Relaxed structures from a DFT study of Er on In's site in In2O3 (Ia-3); C2-symmetric In site

They can include metastable forms, forms that only their symmetry keeps from distorting, and reference structures, such as a clean host or a free molecule. Many lattices were held, and may come from another functional.

A supercell with the defect (1 Er, 31 In and 48 O atoms, charge +2), relaxed in r2SCAN:
80
Lattice="0 0 -10.1756 0 10.1756 0 10.1756 0 0" pbc="T T T"
In 7.629 7.291 -10.174
O 3.685 1.359 -9.25
O 6.505 3.749 -9.199
O 8.783 8.827 -9.189
O 1.387 6.604 -9.147
O 9.112 1.462 -8.878
O 0.96 3.723 -8.853
O 4.021 8.669 -8.895
O 3.724 4.128 -8.759
O 8.809 6.037 -8.754
O 6.05 6.522 -8.837
O 6.371 0.959 -8.736
O 1.019 9.661 -8.19
In 5.078 2.582 -7.977
In 10.057 7.566 -7.882
Er 3.084 0 -7.632
In 7.93 0 -7.632
In 2.197 5.088 -7.632
In 7.262 5.088 -7.632
In 10.057 2.61 -7.382
In 5.078 7.594 -7.287
O 1.017 0.51 -7.076
O 8.809 4.138 -6.51
O 3.725 6.048 -6.505
O 6.371 9.216 -6.527
O 4.022 1.507 -6.369
O 6.05 3.653 -6.427
O 0.961 6.451 -6.411
O 9.111 8.713 -6.386
O 8.785 1.349 -6.075
O 1.387 3.571 -6.117
O 6.505 6.426 -6.064
O 3.685 8.818 -6.014
In 7.629 2.884 -5.09
In 5.107 5.102 -5.08
In 10.171 5.056 -5.07
In 2.549 7.274 -5.063
In 7.59 7.94 -5.054
In 10.084 10.123 -5.052
In 5.091 0.004 -5.041
In 2.6 2.293 -4.973
O 6.522 1.341 -4.124
O 3.691 3.798 -4.086
O 8.751 6.415 -4.105
O 1.405 8.827 -4.089
O 0.984 1.4 -3.863
O 9.216 3.64 -3.757
O 6.449 4.117 -3.665
O 1.345 6.048 -3.658
O 4.127 6.524 -3.747
O 6.068 8.754 -3.737
O 3.757 1 -3.62
O 8.825 9.171 -3.612
In 5.129 2.568 -2.869
In 0.001 7.617 -2.865
In 2.206 0 -2.544
In 7.285 0 -2.544
In 2.897 5.088 -2.544
In 7.983 5.088 -2.544
In 0.001 2.558 -2.224
In 5.128 7.607 -2.219
O 8.825 1.005 -1.476
O 3.757 9.176 -1.468
O 6.069 1.421 -1.351
O 1.345 4.127 -1.43
O 6.45 6.058 -1.423
O 4.127 3.652 -1.341
O 9.217 6.536 -1.331
O 0.984 8.775 -1.225
O 1.406 1.348 -0.999
O 8.751 3.761 -0.984
O 3.692 6.378 -1.002
O 6.522 8.834 -0.963
In 2.6 7.883 -0.115
In 10.084 0.052 -0.036
In 7.591 2.236 -0.034
In 2.549 2.902 -0.026
In 5.107 5.074 -0.008
In 10.171 5.119 -0.018
In 5.091 10.172 -0.047

A supercell with the defect (1 Er, 63 In and 96 O atoms, charge +2), relaxed in r2SCAN:
160
Lattice="-10.1756 -10.1756 0 -10.1756 0 -10.1756 0 -10.1756 -10.1756" pbc="T T T"
O -11.571 -11.529 -19.367
O -14.301 -13.84 -19.006
O -16.612 -16.248 -18.932
O -9.142 -10.689 -18.364
In -13.077 -15.274 -17.807
In -12.434 -10.176 -17.808
In -10.296 -7.579 -17.551
In -15.296 -12.725 -17.473
O -9.142 -9.662 -17.251
O -16.625 -14.317 -16.686
O -13.963 -11.151 -16.693
O -14.296 -16.701 -16.602
O -11.247 -11.627 -16.575
O -16.312 -18.845 -16.55
O -18.962 -16.785 -16.287
O -13.853 -13.925 -16.248
O -11.571 -8.824 -16.248
In -12.71 -17.466 -15.266
In -15.247 -15.247 -15.264
In -17.819 -13.072 -15.256
In -10.183 -5.11 -15.257
In -12.774 -12.402 -15.238
In -10.268 -10.229 -15.242
In -5.058 -10.175 -15.212
In -7.569 -7.89 -15.153
O -13.831 -19.003 -14.281
O -16.66 -16.559 -14.259
O -11.609 -13.927 -14.292
O -8.765 -11.508 -14.336
O -13.837 -8.839 -14.312
O -9.196 -8.77 -14.058
O -11.144 -16.694 -13.924
O -16.233 -13.827 -13.928
O -14.303 -11.588 -13.925
O -11.138 -6.534 -13.93
O -13.91 -16.231 -13.841
O -19.01 -14.312 -13.84
O -8.83 -14.286 -13.833
O -11.54 -11.173 -13.809
O -6.418 -9.185 -13.809
In -10.179 -12.735 -13.061
In -15.226 -17.788 -13.036
In -17.46 -15.264 -12.72
In -12.369 -15.264 -12.72
In -13.066 -10.163 -12.728
In -7.972 -10.198 -12.741
In -2.89 -10.19 -12.712
In -12.377 -5.088 -12.72
In -10.179 -17.793 -12.378
In -15.226 -12.74 -12.404
In -5.086 -12.725 -12.367
In -10.174 -7.632 -12.398
O -11.54 -19.355 -11.631
O -8.829 -16.242 -11.607
O -13.911 -14.297 -11.598
O -16.593 -11.168 -11.631
O -6.433 -11.154 -11.614
O -11.508 -9.197 -11.623
O -8.834 -6.041 -11.6
O -11.145 -13.835 -11.516
O -9.2 -11.599 -11.541
O -4.128 -8.764 -11.515
O -14.273 -8.739 -11.533
O -6.057 -6.526 -11.512
O -11.139 -3.644 -11.51
O -19.371 -11.582 -11.382
O -16.66 -13.97 -11.18
O -13.831 -11.525 -11.159
O -8.752 -8.818 -11.217
O -11.595 -6.422 -11.159
O -11.609 -16.602 -11.148
O -6.517 -13.924 -11.145
O -3.662 -11.513 -11.128
In -17.744 -12.463 -10.287
In -7.619 -17.458 -10.194
In -10.176 -15.255 -10.187
In -12.71 -13.062 -10.174
In -7.639 -12.383 -10.179
In -15.233 -10.178 -10.228
In -10.177 -10.178 -10.192
In -5.117 -10.176 -10.171
In -0.093 -10.124 -10.198
In -12.706 -7.967 -10.183
In -2.599 -7.951 -10.201
In -7.643 -7.281 -10.183
In -10.183 -5.067 -10.182
In -5.072 -5.106 -10.176
In -12.734 -2.887 -10.177
O -8.751 -13.925 -9.199
O -11.604 -11.516 -9.202
O -16.63 -8.827 -9.247
O -6.553 -8.825 -9.205
O -13.831 -6.43 -9.214
O -3.677 -6.428 -9.192
O -8.787 -3.567 -9.153
O -9.211 -16.695 -8.851
O -16.311 -11.684 -8.89
O -1.072 -8.726 -8.864
O -14.296 -13.828 -8.838
O -6.082 -11.602 -8.834
O -8.848 -11.148 -8.761
O -11.139 -8.738 -8.845
O -9.21 -6.449 -8.835
O -6.449 -6.036 -8.754
O -11.541 -4.133 -8.757
O -11.523 -14.299 -8.747
O -13.936 -9.219 -8.741
O -3.788 -9.201 -8.747
In -10.177 -12.731 -7.971
In -15.242 -7.6 -7.987
In -5.12 -7.627 -7.967
In -10.295 -2.598 -7.889
In -7.978 -15.287 -7.642
Er -17.25 -10.176 -7.632
In -12.366 -10.176 -7.632
In -7.314 -10.176 -7.632
In -7.978 -5.066 -7.622
In -2.901 -5.079 -7.633
In -10.177 -7.622 -7.293
In -5.067 -2.577 -7.277
O -13.936 -11.134 -6.523
O -8.849 -9.204 -6.503
O -11.522 -6.054 -6.517
O -1.366 -6.044 -6.507
O -6.436 -4.105 -6.508
O -9.21 -13.903 -6.429
O -11.138 -11.615 -6.419
O -6.083 -8.752 -6.43
O -4.125 -6.512 -6.434
O -9.212 -3.657 -6.414
O -6.552 -11.529 -6.059
O -11.604 -8.837 -6.062
O -8.751 -6.427 -6.066
O -3.655 -3.746 -6.05
O -6.454 -1.35 -6.017
In -12.706 -12.385 -5.082
In -10.177 -10.175 -5.072
In -5.117 -10.176 -5.094
In -7.64 -7.97 -5.085
In -2.559 -7.29 -5.088
In -10.176 -5.098 -5.077
In -5.087 -5.092 -5.08
In -7.619 -2.895 -5.07
O -6.517 -6.429 -4.119
O -1.419 -3.755 -4.105
O -8.752 -11.534 -4.047
O -6.433 -9.198 -3.65
O -9.201 -8.754 -3.724
O -3.737 -6.062 -3.662
O -6.053 -3.663 -3.739
O -4.097 -1.437 -3.732
O -11.508 -11.156 -3.642
In -10.174 -12.721 -2.865
In -5.086 -7.628 -2.897
In -7.972 -10.155 -2.523
In -7.285 -5.089 -2.544
O -3.738 -4.114 -1.427
O -6.052 -6.515 -1.349
O -8.765 -8.844 -0.928
In -5.088 -5.085 -0.009

A supercell with the defect (1 Er, 31 In and 48 O atoms, charge +2), relaxed in HSE06:
80
Lattice="0 0 -10.1514 0 10.1514 0 10.1514 0 0" pbc="T T T"
In 7.609 7.273 -10.15
O 3.678 1.356 -9.229
O 6.485 3.739 -9.177
O 8.763 8.805 -9.165
O 1.38 6.59 -9.125
O 9.087 1.459 -8.857
O 4.007 8.647 -8.875
O 0.956 3.716 -8.832
O 6.034 6.504 -8.815
O 6.355 0.957 -8.716
O 3.712 4.116 -8.74
O 8.783 6.024 -8.734
O 1.014 9.652 -8.162
In 5.064 2.575 -7.961
In 10.029 7.544 -7.865
In 2.188 5.074 -7.614
In 7.24 5.075 -7.614
In 7.91 10.15 -7.614
Er 3.077 10.15 -7.614
In 10.029 2.605 -7.364
In 5.064 7.574 -7.268
O 1.014 0.496 -7.068
O 8.783 4.125 -6.495
O 3.712 6.033 -6.489
O 6.355 9.191 -6.512
O 4.008 1.501 -6.353
O 6.034 3.644 -6.414
O 0.957 6.432 -6.397
O 9.087 8.69 -6.372
O 8.764 1.344 -6.064
O 1.38 3.559 -6.104
O 6.486 6.409 -6.051
O 3.678 8.793 -6
In 7.609 2.876 -5.078
In 10.142 5.044 -5.059
In 5.093 5.088 -5.068
In 2.541 7.253 -5.05
In 5.078 0.001 -5.028
In 2.595 2.289 -4.96
In 7.571 7.92 -5.044
In 10.056 10.096 -5.039
O 6.504 1.337 -4.113
O 3.682 3.788 -4.074
O 8.728 6.398 -4.092
O 1.398 8.803 -4.075
O 0.985 1.394 -3.86
O 9.192 3.63 -3.749
O 6.433 4.103 -3.658
O 1.34 6.033 -3.651
O 4.114 6.506 -3.738
O 6.056 8.731 -3.728
O 3.747 0.998 -3.613
O 8.802 9.146 -3.604
In 5.115 2.56 -2.862
In -0.001 7.597 -2.858
In 2.888 5.074 -2.539
In 7.962 5.074 -2.539
In 7.265 10.15 -2.539
In 2.2 10.15 -2.538
In -0.001 2.551 -2.22
In 5.115 7.588 -2.215
O 8.802 1.002 -1.473
O 3.747 9.151 -1.464
O 1.34 4.115 -1.426
O 6.433 6.045 -1.419
O 6.057 1.417 -1.349
O 4.114 3.643 -1.339
O 9.192 6.519 -1.328
O 0.985 8.755 -1.217
O 1.399 1.345 -1.002
O 8.728 3.75 -0.986
O 3.682 6.361 -1.004
O 6.504 8.812 -0.964
In 2.595 7.859 -0.117
In 10.056 0.053 -0.039
In 7.571 2.229 -0.034
In 2.541 2.896 -0.027
In 5.093 5.061 -0.01
In 10.142 5.105 -0.019
In 5.078 10.148 -0.049

A supercell with the defect (1 Er, 31 In and 48 O atoms, charge +2), relaxed in PBEsol:
80
Lattice="0 0 -10.1698 0 10.1698 0 10.1698 0 0" pbc="T T T"
O 3.681 1.356 -9.241
O 6.498 3.745 -9.193
O 8.777 8.82 -9.184
O 1.384 6.596 -9.142
O 9.102 1.456 -8.871
O 4.015 8.664 -8.89
O 0.961 3.719 -8.848
O 3.721 4.123 -8.756
O 8.803 6.034 -8.752
O 6.046 6.515 -8.832
O 6.365 0.959 -8.733
O 1.013 9.661 -8.181
In 5.073 2.578 -7.973
In 10.05 7.562 -7.88
Er 3.077 -0.001 -7.628
In 2.193 5.084 -7.628
In 7.255 5.084 -7.628
In 7.925 10.168 -7.628
In 10.051 2.605 -7.376
In 5.072 7.589 -7.283
O 1.013 0.506 -7.076
O 8.803 4.133 -6.505
O 3.721 6.045 -6.5
O 6.365 9.208 -6.522
O 4.017 1.504 -6.366
O 6.046 3.652 -6.424
O 0.961 6.447 -6.409
O 9.102 8.711 -6.386
O 8.779 1.348 -6.072
O 1.384 3.571 -6.114
O 6.498 6.422 -6.063
O 3.68 8.812 -6.016
In 7.623 2.882 -5.087
In 5.103 5.098 -5.077
In 10.164 5.052 -5.069
In 2.547 7.268 -5.061
In 7.584 7.937 -5.052
In 10.079 10.117 -5.051
In 5.084 0.004 -5.041
In 2.598 2.29 -4.971
O 6.514 1.34 -4.12
O 3.692 3.794 -4.082
O 8.747 6.411 -4.103
O 1.401 8.821 -4.087
O 0.983 1.398 -3.858
O 9.207 3.638 -3.755
O 6.444 4.113 -3.666
O 1.343 6.045 -3.659
O 4.122 6.517 -3.745
O 6.062 8.75 -3.735
O 3.752 0.997 -3.621
O 8.817 9.163 -3.613
In 5.124 2.565 -2.87
In -0.001 7.612 -2.866
In 2.894 5.084 -2.543
In 7.979 5.083 -2.544
In 2.2 10.169 -2.543
In 7.276 10.168 -2.543
In -0.001 2.555 -2.221
In 5.123 7.602 -2.216
O 8.817 1.003 -1.473
O 3.752 9.17 -1.465
O 6.063 1.416 -1.351
O 1.343 4.122 -1.427
O 6.445 6.054 -1.421
O 4.121 3.65 -1.342
O 9.208 6.53 -1.332
O 0.982 8.769 -1.228
O 1.402 1.346 -0.999
O 8.748 3.756 -0.984
O 3.692 6.374 -1.005
O 6.514 8.827 -0.965
In 2.597 7.877 -0.115
In 10.079 0.049 -0.035
In 7.584 2.23 -0.034
In 2.547 2.9 -0.026
In 5.104 5.069 -0.009
In 10.164 5.115 -0.018
In 7.623 7.284 0.001
In 5.084 10.163 -0.045
